Computed values

compound  symmetry  system  theory  remark  result  measured
Na$_{2}$ZnSiO$_{4}$ (sodium zinc orthosilicate)  Pc, monoclinic  -1.2% biaxial strain in the (001) plane  r²SCAN  -  energy difference ΔE with respect to the unstrained lattice 1.012 meV atom⁻¹; mean in-plane normal stress in the tension-positive convention -0.944 GPa  -
CoNiO$_{3}$  R$\bar{3}$, rhombohedral  -4.5% biaxial strain in the (0001) plane  PBE+U  -  magnetization M 0.60 Bohr magnetons per atom  -
Fe$_{3}$Co$_{2}$Ni  P4/mmm, tetragonal  -  PBEsol  -  magnetization M 2.06 Bohr magnetons per atom  -
LiNO3  R-3c  +0.5% uniaxial strain along [11-20]  PBE0@PBE  -  calculated band gap 6.04 eV  -
ordered Hf$_{0.5}$Ti$_{0.5}$O$_{2}$  I$\bar{4}$m2, tetragonal  +1.5% biaxial strain in the (001) plane  GLLB-SC  -  calculated direct gap E$_{g}$,dir 4.434 eV  -
Li$_{2}$PbSi  P6$_{3}$/mmc, hexagonal  -  revPBE  doubtful  near-Fermi-level density of states (DOS, window half-width ≈ 0.2 eV) 0.362 states/eV per atom  -
Y2ScInN4  P2/m  -0.5% biaxial strain in the (010) plane  MACE-MPA-0+D3(BJ) (machine-learned potential)  without LO-TO splitting  highest optical phonon frequency at Γ 578 cm⁻¹  -
ZrHfO4  P-4m2  +2% biaxial strain in the (001) plane, other dimensions held  HSE06@PBE  -  calculated direct gap E$_{g}$,dir 6.064 eV  -
InS (indium monosulfide)  P6$_{3}$/mmc, hexagonal  at 2 GPa  PET-OMat-S+D3(BJ) (machine-learned potential)  -  K$_{0}$ 46 GPa  -
Ti$_{4}$AlSiC$_{2}$  Pm, monoclinic  at 20 GPa  PBEsol  -  volume 11.8 Å³/atom  -
ordered CdS$_{0.5}$Se$_{0.5}$  P3m1, trigonal  +0.75% uniaxial strain along [0001]  PBEsol  -  volume 26.3 Å³/atom  -
Cd$_{5}$HgS$_{6}$  Cm, monoclinic  +0.5% biaxial strain in the (001) plane  PBEsol  -  volume 25.1 Å³/atom  -
HfAlC$_{2}$  R$\bar{3}$m, rhombohedral  -  PBE  -  near-Fermi-level density of states (DOS, window half-width ≈ 0.2 eV) 0.538 states/eV per atom; mean magnitude of the group velocity on the Fermi surface 4.565 10⁵ m/s  -
cubic CoPb$_{2}$TeO$_{6}$  -  -  PBEsol  not the ground state  near-Fermi-level density of states (DOS, window half-width ≈ 0.2 eV) 0.663 states/eV per atom; spin polarization ratio near the Fermi energy -98.99 %; maximum site-projected spin moment 2.508 μB  CoPb2TeO6 (P21/c): ordered moment 2.43 μB (for Co, at 5 K, by neutron diffraction, on a powder)
Si2CGe  P3m1  +2.25% uniaxial strain along [1-100]  CHGNet 0.3.0 (machine-learned potential)  -  energy difference ΔE with respect to the unstrained lattice 1.552 meV atom⁻¹; tension-positive uniaxial stress 1.796 GPa  -
Sr$_{5}$Bi$_{3}$  P6$_{3}$/mcm, hexagonal  +0.75% uniaxial strain along [1-100]  PET-OMAD-S (machine-learned potential)  -  energy difference ΔE with respect to the unstrained lattice 0.408 meV atom⁻¹; tension-positive uniaxial stress 0.456 GPa  -
In$_{4}$BP$_{5}$  Cm, monoclinic  -  PET-OMAD-S (machine-learned potential)  -  lowest optical-branch frequency at the BZ center (negative for an imaginary mode) 53.76 cm⁻¹  -
Mo3WS5Se3  P3m1  -  vdW-DF-C09  -  calculated direct gap E$_{g}$,dir 1.455 eV  -
Mn$_{5}$FeSn$_{2}$  Amm2, orthorhombic  -2% uniaxial strain along [010]  PBEsol  -  near-Fermi-level density of states (DOS, window half-width ≈ 0.2 eV) 0.810 states/eV per atom; spin polarization ratio near the Fermi energy 20.56 %; maximum site-projected spin moment 1.607 μB; energy difference ΔE with respect to the unstrained lattice 3.636 meV atom⁻¹; tension-positive uniaxial stress -4.529 GPa  -
HfSiO4  I-4m2  -  PBE  -  direction-averaged optical dielectric constant 3.785; long-wavelength index of refraction (isotropic average) 1.946; double refraction (n$_{e}$ − n$_{o}$) 0.038  HfSiO4 (phase not stated): electronic permittivity 3.8
CoFe$_{3}$B$_{4}$  Pm, monoclinic  -  WC  doubtful: it includes the strain energy of another functional's geometry  E$_{form}$ -0.44 eV atom⁻¹  -
TaNbO$_{5}$  Pmm2, orthorhombic  -  PBE  -  electron effective mass m* 0.66 mₑ  -
sinoite (disilicon dinitride oxide)  -  +2.4% biaxial strain in the (010) plane, other dimensions held  PBE  -  harmonic mean of the directional hole effective masses 1.916 mₑ; energy difference ΔE with respect to the unstrained lattice 13.15 meV atom⁻¹; mean in-plane normal stress in the tension-positive convention 7.209 GPa  -
Ti (titanium)  Fm$\bar{3}$m, cubic  -  RPBE  -  volume 17.8 Å³/atom  Ti (P63/mmc): volume 17.66 Å³/atom (diffraction)
TeSe$_{5}$  P1, triclinic  -  PBEsol  doubtful  direction-averaged optical dielectric constant 32.20; long-wavelength index of refraction (isotropic average) 5.675  -
Cs$_{2}$PtAuO$_{6}$  Fm$\bar{3}$m, cubic  -  PW91  -  volume 15.6 Å³/atom  -
Pt$_{6}$CuAl  P4/mmm, tetragonal  -  PBE  -  near-Fermi-level density of states (DOS, window half-width ≈ 0.2 eV) 0.903 states/eV per atom  -
K2S3  Cmc21  -  PET-OMAD-S (machine-learned potential)  -  volume 26.1 Å³/atom  volume 27.08 Å³/atom (diffraction)
HfGeO$_{4}$ (hafnium germanate)  P2$_{1}$2$_{1}$2, orthorhombic  -  PBE  -  harmonic mean of the directional hole effective masses 1.550 mₑ  -
Mg5CdO6  P2/m  on the lattice of Mg5ZnO6  PBE  -  nearest-neighbor distance averaged over all atoms 2.088 Å; average nearest-neighbor distance at the 6-coordinate Cd site 2.255 Å  -
TaTiS4  P-6m2  -  PBE  doubtful: it includes the strain energy of another functional's geometry  E$_{form}$ -1.17 eV atom⁻¹  -
SrCaTi$_{2}$O$_{6}$  I$\bar{4}$2m, tetragonal  at 4 GPa  rigid-ion Morse (force field)  -  volume 11.4 Å³/atom  -